{"compound": "delta-HfN (0 0 1)", "system": "6.7 Å slab", "method": "DFT-PBEsol", "remark": "doubtful: the k-mesh, or the interpolation on it, may be too coarse", "work function [eV]": 2.3, "measured": "HfN (Fm-3m): work function = 3.7 eV"}
{"compound": "Ta3NbC4", "space_group": "I4/mmm, #139", "system": "neutral tantalum vacancy (VTa) (site 2 of 2), calculated in a cell of 32 atoms", "method": "DFT-r2SCAN", "mean outward shift of the defect site's first shell of neighbours [Å]": 0.034, "largest shift of a host atom [Å]": 0.094}
{"compound": "Y2PdNiBi2", "space_group": "R3m", "system": "neutral Ni-on-Pd antisite, 24-atom cell, from the pure elements", "method": "LAK", "remark": "doubtful: it includes the strain energy of another functional's geometry", "formation energy [eV]": 0.5}
{"compound": "thortveitite-type In2Ge2O7 (1 1 0)", "system": "10.5 Å slab", "method": "DFT-PBEsol", "calculated band gap [eV]": 1.7, "measured": "bulk In2Ge2O7 (C2/m): band gap = 4.43 eV"}
{"compound": "CoSn2", "system": "slab cut parallel to the (101) plane, ca. 8 Å thick, outermost tin exchanged for bismuth", "method": "DFT-PBEsol", "mean distance to the nearest neighbour [Å]": 2.597, "height between the outermost atoms [Å]": 7.038, "distance from a replaced site to the nearest atom of the rest of the film [Å]": 2.733}
{"compound": "cubic SrTiO3", "system": "neutral strontium vacancy (VSr), 40 atoms per supercell, pure elements as reference", "method": "PET-OMat-S+D3(BJ) (machine-learned potential)", "formation energy [eV]": 8.7}
{"compound": "ZnGeN2 (10-10)", "space_group": "R-3m, #166", "system": "4.3 Å slab", "method": "DFT-PBEsol", "work function [eV]": 5.2}
{"compound": "Hf2TiCN2", "space_group": "P-3m1, #164", "system": "neutral nitrogen vacancy (VN), calculated in a cell of 24 atoms", "method": "DFT-PBEsol", "density of states within about 0.4 eV of the Fermi level [states/eV per atom]": 0.335}
{"compound": "CuSn4 (1 1 0)", "space_group": "Ccce, #68", "system": "5.5 Å slab", "method": "DFT-PBEsol", "work function [eV]": 4.4}
{"compound": "La12AlGaAs2", "space_group": "I4/mmm, #139", "method": "DFT-PBE", "volume [Å³ per atom]": 30}
{"compound": "MgHgZnTe3", "space_group": "Imm2", "system": "(100) surface, 6.7 Å film", "method": "MACE-MPA-0 (machine-learned potential)", "surface energy [J/m²]": 0.2}
{"compound": "β-Sn3N4 (0001)", "system": "8.6 Å slab", "method": "DFT-PBE", "ionization energy [eV]": 5.8, "measured": "Sn3N4 (Fd-3m): ionisation energy = 5.9 eV (film)"}